vdW-DF predicts that Mn8Ru4Si3Ge in P-43m (remark: doubtful: it includes the strain energy of another functional's geometry) has a formation energy per atom of -0.2 eV per atom.
LDA predicts that Zn2CdMgO4 in P3m1, #156 has a formation energy per atom of -1.9 eV per atom.
GGA-PBEsol predicts that PbCdSSe in R3m has a formation energy per atom of -0.5 eV per atom.
Experiment gives Al2MgO4 (Fd-3m) a formation enthalpy of -549.5 kcal/mol (spinel, 298.15 K, activity-corrected Al-Mg melt equilibrium). r2SCAN+D3(BJ) predicts that Al2MgO4 spinel in Fd-3m (remark: doubtful: it includes the strain energy of another functional's geometry) has a formation energy per atom of -3.3 eV per atom.
GGA-PBE predicts that PdCoGeSi in P21, #4 (remark: doubtful: it includes the strain energy of another functional's geometry) has a formation energy per atom of -0.2 eV per atom.
MACE-MPA-0 (machine-learned potential) gives Zn3Li in P63/mmc, #194 a formation energy per atom of -0.2 eV per atom.
Measurements on TiCu (P4/nmm) find a formation enthalpy of -22.25 kJ/mol (calorimetry). LDA gives gamma-TiCu in P4/nmm a formation energy per atom of -0.1 eV per atom.
GGA-PBEsol predicts that PdPtSi in F-43m, #216 (remark: doubtful: it includes the strain energy of another functional's geometry) has a formation energy per atom of -0.7 eV per atom.